Crystal  Space group  Functional  Remark  Computed bandgap [eV]  experiment
Ba2InNbO6  P4mm  r2SCAN+rVV10  -  3.4  -
orthorhombic Ge1 Li2 S3  Imm2, No. 44  hybrid DFT (HSE06)  -  2.4  -
orthorhombic GaAlO<sub>3</sub> (gallium aluminum oxide)  Pnma, No. 62  DD-RSH-CAM with spin-orbit coupling  -  7.0  GaAlO3 (alloy, R-3c): band gap 6.45 eV (film, XPS energy-loss onset)
Li3Se4  P-6m2  r2SCAN+rVV10  -  0.0  -
rhombohedral As10 Co5 Ni5 Sc5 Ti1 Zr4  R3m, No. 160  DFT (r2SCAN)  -  0.9  -
LiZnInN2  P-4m2  hybrid DFT (HSE06)  -  1.0  -
YAlTeO6  P-31c  hybrid DFT (HSE06)  -  5.7  -
tetragonal As1 B2 P1  I-42d, No. 122  HSEsol  -  1.8  -
trigonal BaMg<sub>2</sub>Bi<sub>2</sub> intermetallic  P-3m1, No. 164  HSE06 with spin-orbit coupling  -  0.5  -
Tl2CuAuGe2Te6  C2/c  hybrid DFT (HSE06)  -  0.8  -
tetragonal Ba1 Mn1 Nd2 S4 Se1  I4/mcm, No. 140  DFT (r2SCAN)  4f levels left out  1.4  -
Na2VTe2  R-3m  HSE06+D3  -  2.4  -
orthorhombic Pb1 Po1 Sn2 Te2  Pnma, No. 62  r2SCAN+rVV10  -  0.3  -
orthorhombic Mg<sub>2</sub>HgCdS<sub>4</sub> (magnesium mercury cadmium sulfide)  Pmn2<sub>1</sub>, No. 31  hybrid DFT (HSE06)  -  2.7  -
orthorhombic MgSnN<sub>2</sub> (magnesium tin nitride)  Cmmm, No. 65  hybrid DFT (HSE06)  -  2.0  MgSnN2 (alloy, Fm-3m): band gap 2.3 eV
monoclinic Sr<sub>3</sub>La<sub>2</sub>O<sub>6</sub> (strontium lanthanum oxide)  C2/m, No. 12  hybrid DFT (HSE06)  -  5.2  -
orthorhombic NaLiTe (sodium lithium telluride)  Pnma, No. 62  hybrid DFT (HSE06)  -  3.2  -
hexagonal InTe (indium telluride)  P6<sub>3</sub>/mmc, No. 194  r2SCAN+rVV10  -  0.7  InTe (P63/mmc): band gap 2.1 eV (film, 1 layer, scanning tunnelling spectroscopy)
tetragonal Al2 O5 S2 Th2  I4/mmm, No. 139  hybrid DFT (HSE06)  -  2.6  -
Cs4TlZr7Ti4Nb7O42  P1  r2SCANh  -  4.6  -
monoclinic SrMo<sub>2</sub>O<sub>7</sub> (strontium molybdenum oxide)  C2/c, No. 15  DD-r2SCANH with spin-orbit coupling  -  8.6  -
m-LaNbO<sub>4</sub>  -  hybrid DFT (HSE06)  -  5.4  optical gap 4.35 eV (from a fit that allows for excitons, at an unstated temperature, by diffuse reflectance, on a powder)
monoclinic Ag2 Cs1 Ga1 Rb2 S3 Se1  P2<sub>1</sub>/c, No. 14  hybrid DFT (HSE06)  -  3.0  -
rhombohedral Cl2 Mg1 P2 Si2  R-3m, No. 166  hybrid DFT (HSE06)  -  1.6  -